Calculated properties

At the HSE06 with spin-orbit coupling level, orthorhombic P1 Rb1 Se6 (Pca2<sub>1</sub>) (based on the r²SCAN-rVV10 crystal structure) shows a calculated E<sub>gap</sub> of 2.62 eV.
At the r2SCAN0 level, monoclinic Bi2 Cd1 S4 (C2/m) (based on the r²SCAN-rVV10 crystal structure) shows a calculated E<sub>gap</sub> of 2.80 eV.
At the HISS level, YbB6 (Pm-3m) (on the r2SCAN structure) shows a calculated E<sub>gap</sub> of 0.00 eV. Experimentally, it has a band gap of 0.3 eV (approximate, B 2p to Yb 5d).
According to PBE, tetragonal Br5 Pb2 Rb1 (I4/mcm) has a calculated E<sub>gap</sub> of 3.04 eV. Measurements on it find an optical gap of 3.36 eV (tetragonal (NH4)Pb2Br5 type, powder, 300 K, diffuse reflectance UV-Vis).
At the r2SCAN0 level, tetragonal iron trigallide (FeGa<sub>3</sub>) (P4<sub>2</sub>/mnm) (r2SCAN-optimized structure) shows a calculated E<sub>gap</sub> of 1.77 eV.
At the revPBE level, orthorhombic indium(I) bromide (InBr) (Cmcm) (remark: it relaxed far from the starting structure) shows a calculated E<sub>gap</sub> of 2.57 eV. As measured, InBr (Cmcm) has a band gap of 2.13 eV (an indirect exciton gap, at 2 K, by wavelength-modulated absorption, on a single crystal).
According to HSEsol, trigonal Mg4 Nb2 O9 (P-3c1) has a calculated E<sub>gap</sub> of 5.39 eV.
At the DD-RSH-CAM level, CsTmZnTe3 (Cmcm) (on the r2SCAN+rVV10 structure) (remark: 4f levels left out) shows a calculated E<sub>gap</sub> of 2.46 eV.
At the r2SCAN level, monoclinic Ba2 Cl1 Cs1 S4 Sn1 (P2<sub>1</sub>/c) shows a calculated E<sub>gap</sub> of 3.14 eV. In experiments on Ba2 Cl1 Cs1 S4 Sn1 (α, monoclinic), the band gap is 2.6 eV.
According to B3LYP, monoclinic B3 Ba6 S12 Sb1 (P2<sub>1</sub>/c) (based on the r²SCAN-rVV10 crystal structure) (remark: it relaxed far from the starting structure) has a calculated E<sub>gap</sub> of 3.84 eV.
According to SCAN, monoclinic Bi3 Cl1 O4 (C2/c) has a calculated E<sub>gap</sub> of 2.72 eV. Measurements on Bi3 Cl1 O4 (C2/c) find an optical gap of 2.79 eV (at an unstated temperature, on a powder).
According to PBE+D3, orthorhombic magnesium orthoborate (Mg<sub>3</sub>(BO<sub>3</sub>)<sub>2</sub>) (Pnnm) has a calculated E<sub>gap</sub> of 5.38 eV.